Simulation summary

* Ba3Sb2O8 (No. 166), (01-18) surface plane: r2SCAN meta-GGA surface energy γ 0.67 J m⁻²
* RhVS3 (R-3): r²SCAN+rVV10 mass per unit volume 5.02 g/cm^3, formation energy with respect to competing phases 38 meV per atom, energy of cohesion 4.91 eV per atom
* CrMo2V (No. 225): r2SCAN meta-GGA net magnetic moment μ 0.00 μB/atom
* Au5SbS4 (No. 8): r²SCAN+rVV10 formation energy per atom -0.09 eV per atom
* WTiN3 (No. 12), nonmagnetic calculation: r2SCAN meta-GGA volume per atom 11.1 A^3/atom
* NiPdGe (P4/nmm): r2SCAN meta-GGA energy change on decomposition releasing solid Ni 0.47 eV per Ni atom
* In3GdO6 (No. 19): r2SCAN meta-GGA formation energy per atom -2.28 eV per atom
* VNiO3 (No. 9): r²SCAN+U shear modulus 91 GPa, tensile modulus 236 GPa
* Ti6MnC6N (R-3): r2SCAN meta-GGA mass per unit volume 5.16 g/cm^3, formation energy with respect to competing phases 51 meV per atom, energy of cohesion 6.80 eV per atom, N(EF) 0.18 per eV per atom
* VO2 (No. 14): r2SCAN meta-GGA volume per atom 11.0 A^3/atom; vs experimental value: volume = 9.84 Å³/atom (diffraction)
* Y8Si (No. 12): r2SCAN meta-GGA calculated band gap Eg 0.00 eV
* Ga2SiO3 (P21): r2SCAN meta-GGA formation energy with respect to competing phases 80 meV per atom, energy of cohesion 5.16 eV per atom
* Zr2Te5 (No. 12): r²SCAN+rVV10 net magnetic moment μ 0.00 μB/atom
* AgPd3Ni2 (No. 123): r2SCAN meta-GGA formation energy per atom 0.01 eV per atom
* Fe2Mo3C (No. 213), (210) surface plane: r2SCAN meta-GGA surface energy γ 2.80 J m⁻²
* Fe3Pt (Pm-3n): r2SCAN meta-GGA net magnetic moment μ 2.33 μB/atom; vs experimental value: Fe3Pt (Cu3Au (L1_2) type, ordered, Pm-3m): saturation moment per atom = 2.2 μB (extrapolated to 0 K, magnetization)
* LiAl2Mo3O8 (R-3m): r²SCAN+U volume per atom 10.8 A^3/atom
* LaNb3Ga2B4 (P2/c): PET-MAD, harmonic, on a structure that the potential relaxed and DFT didn't frequency of the softest zone-centre optic mode with a machine-learning interatomic potential (negative when imaginary) -58 1/cm, ML-potential frequency of the top Gamma-point phonon excluding the LO shift 751 1/cm, lowest cell-doubling zone-boundary phonon frequency (MLIP, imaginary modes shown as negative) -58 1/cm, most negative phonon frequency (MLIP, 0 if no imaginary modes) -58 1/cm, maximum phonon frequency (machine-learning potential) 762 1/cm
* HfNi2O5 (No. 1): r²SCAN+U net magnetic moment μ 0.25 μB/atom
* Nb6Si (Pmmn): a learned potential, on a structure that the potential relaxed and DFT didn't volume of the MLFF-optimized structure without DFT optimization 17.84 A^3/atom, MLIP formation energy (MLIP-relaxed structure, no DFT relaxation) 0.003 eV per atom, MLIP energy above competing phases (MLIP-relaxed structure, no DFT relaxation) 277 meV per atom
* GaV5Sb2 (No. 140), (100) surface plane: r2SCAN meta-GGA work function Φ 3.86 eV
* hexagonal FeSe (No. 194): r²SCAN+rVV10 formation energy per atom -0.26 eV per atom; vs experimental value: formation enthalpy = -75 kJ/mol (NiAs type, 298 K)
* Fe3Co5 (P4/mmm): r2SCAN meta-GGA highest magnetic moment on any atom 3.04 μB, magnetization 2.33 T, modulus of the electron spin polarization P(EF) 65 %, energy advantage of parallel spin alignment over the best alternative arrangement 149 meV per magnetic atom
* L12 HfPt3 (Pm-3m): r2SCAN meta-GGA bulk modulus K 252 GPa